DFT results

According to DFT (LDA), GaSn3C3N [Pm] has a volume of 14.3 Å³ per atom. At the DFT-PBEsol level, RhAu [Fddd] shows a volume of 15.3 Å³ per atom. In the lab, Te (crystalline tellurium, P3121) shows a highest zone-centre phonon of 142 cm⁻¹ (Raman scattering). At the rVV10 level, Te (tellurium) [P3$_{2}$21] (remark: without LO-TO splitting) shows a highest zone-center phonon frequency of 161 cm⁻¹. In experiments on BaF2 (Fm-3m), the smallest direct gap is 11.0 eV (far-UV reflectance). According to DFT-HSE06, frankdicksonite (barium fluoride) (input structure in space group C2/m) has a theoretical smallest direct gap of 8.859 eV. According to GAM, Rb$_{4}$SSe [P4/mmm] (biaxially strained by -0.5% in the (001) plane) has a static dielectric constant of 6.3. According to DFT-r2SCAN, Mg$_{2}$HfZrN$_{4}$ [P2/m] (biaxially strained by +3.6% in the (010) plane) has a volume of 12.0 Å³ per atom. At the HSE12s level, ζ-V$_{4}$C$_{3}$ shows a density of states within about 0.2 eV of the Fermi level of 0.380 states/eV per atom. According to DFT-r2SCAN, PbS$_{2}$ (lead(IV) sulfide) [Pbcn] has a volume of 27.1 Å³ per atom. At the DFT-r2SCAN level, SrCuAgSiSSe3 [P1] shows a volume of 23.2 Å³ per atom. According to DFT-r2SCAN, CsRb$_{2}$I$_{3}$ [P$\bar{3}$m1] has a theoretical band gap of 4.43 eV. According to DFT-HSE06, MgIn$_{2}$SnAs$_{4}$ [I$\bar{4}$2m] (biaxially strained by +1.5% in the (001) plane) has a theoretical smallest direct gap of 0.689 eV, an energy relative to the unstrained cell of 2.868 meV/atom and a mean in-plane stress, positive in tension of 1.075 GPa. According to DFT (LDA), CuInTe2 [I-42d] (remark: without LO-TO splitting) has a highest zone-center phonon frequency of 198 cm⁻¹. According to DFT-r2SCAN, Nb$_{8}$Cu [I4/mmm] (remark: without LO-TO splitting) has a highest zone-center phonon frequency of 212 cm⁻¹. According to MS-PBEl, Ga2AlPSb2 [P3m1] has a density of states within about 0.2 eV of the Fermi level of 0.031 states/eV per atom. At the DFT-HSE06 level, Ba$_{3}$HfZr$_{2}$O$_{9}$ [P$\bar{3}$m1] shows a theoretical band gap of 4.85 eV. According to DFT-r2SCAN, Ga4AlPSb4 [R3m] has a density of 5.025 g/cm³, a mean distance to the nearest neighbour of 2.566 Å, a lattice constant a of 4.254 Å, a lattice constant c of 52.12 Å and a mean distance from the P site to its 4 nearest neighbours of 2.498 Å. According to r2SCAN+D3(BJ)-ATM, Cs2OsO2F4 [C2/m] has a volume of 18.5 Å³ per atom. At the DFT-PBEsol level, CsNa2LaI6 [R3] shows a volume of 43.8 Å³ per atom. At the PET-MAD-S 1.6 (machine-learned potential) level, InGa$_{4}$AlSb$_{6}$ [P3m1] shows a formation energy of -0.22 eV per atom. Measurements on unstrained BaTiO3 (R3m) find a highest zone-centre phonon of 522 cm⁻¹ (single crystal, Raman scattering). At the DFT-r2SCAN level, rhombohedral barium titanate [R3m] (biaxially strained by -1.6% in the (11$\bar{2}$0) plane) (remark: without LO-TO splitting) shows a highest zone-center phonon frequency of 523 cm⁻¹. At the AM05 level, Ti$_{2}$Ni [I4/mmm] (at the lattice parameters of Ti$_{2}$Au) shows a density of states within about 0.2 eV of the Fermi level of 1.103 states/eV per atom and a mean Fermi velocity of 2.491 10⁵ m/s. According to DFT-r2SCAN, Ca$_{2}$HgNAs [P4/mmm] (at the lattice parameters of Ca$_{2}$HgNSb) (remark: without LO-TO splitting) has a highest zone-center phonon frequency of 407 cm⁻¹. According to DFT-r2SCAN, BaAuCd$_{3}$ [I4mm] has a lowest optical phonon at the zone centre (negative if imaginary) of 45.69 cm⁻¹. At the DFT-HSE06 level, Sc$_{3}$CoIn$_{2}$ [P4/mmm] shows a lowest optical phonon at the zone centre (negative if imaginary) of 79.82 cm⁻¹.